First-principles data

KHS (space group I4mm) by PET-MAD-S 1.6 (machine-learned potential) -> volume 25.1 Å3/atom
BaMgBO₃F (space group P-6) by SevenNet-l3i5 (machine-learned potential) -> volume 14.0 Å3/atom
K2NiF4-type Ba₂ZrO₄, ε_[100] = +2%, uniaxial by vdW-DF -> volume 18.1 Å3/atom [expt.: unstrained Ba2ZrO4 (I4/mmm): volume 17.16 Å³/atom (diffraction)]
half-Heusler ZrIrAs (space group F-43m) by r²SCAN0 -> volume 18.8 Å3/atom
LaPt₃Al₂ (space group P6/mmm) by PET-OMat-S (machine-learned potential) -> volume 18.5 Å3/atom
CsClF (space group I4/mmm) by r²SCAN -> volume 28.7 Å3/atom
Zr3Si3N8 (space group R-3m) by HISS+SOC -> volume 10.7 Å3/atom
RbLiHgTe (space group F-43m) by rMS-RPBEl -> volume 34.6 Å3/atom
In2Al2NP3 (space group Amm2), -3% biaxial strain in the (001) plane by GFN1-xTB (tight binding) -> volume 21.0 Å3/atom
PbP (space group C2/m) by r²SCAN+rVV10 -> volume 25.8 Å3/atom
Cu5Ge (space group R32), +1.6% biaxial strain in the (0001) plane by r²SCAN-L -> volume 12.6 Å3/atom
PbCrF₆ (space group R-3) by r²SCAN (remark: doubtful: the cell isn't fully relaxed) -> volume 14.6 Å3/atom
Co₂Al₃ (space group P-3m1) by HSE -> volume 13.2 Å3/atom
Ga₂AlInAs₃Sb (space group Cm), (100) biaxial strain, ε = +1% by HSEsol+SOC -> volume 25.4 Å3/atom
ZnCd₂Al₂Se₆ (space group P1) by GGA-PBEsol -> volume 25.7 Å3/atom
Hg₄S₃Te (space group Amm2) by r²SCAN -> volume 28.3 Å3/atom
NbVF6 (space group I4/mmm), +3% biaxial strain in the (001) plane by HSE -> volume 17.5 Å3/atom
Ni3CuN (space group Pm-3m) by SOGGA11 -> volume 10.7 Å3/atom
LaScNi₂Sn₂ (space group P-3m1), pressure: 1 GPa by rev-vdW-DF2 -> volume 20.5 Å3/atom
CaIn₂TiO₆ (space group R3) by r²SCAN -> volume 12.4 Å3/atom
SrOF (space group C2/m) by SevenNet-0 (machine-learned potential) -> volume 16.1 Å3/atom
Li₂CaCd₂Te₄ (space group C2/m) by r²SCAN -> volume 31.3 Å3/atom
CGe (space group Pmm2) by GFN1-xTB (tight binding) -> volume 12.9 Å3/atom
NaKF₂ (space group R-3m) by GGA-PBEsol -> volume 15.4 Å3/atom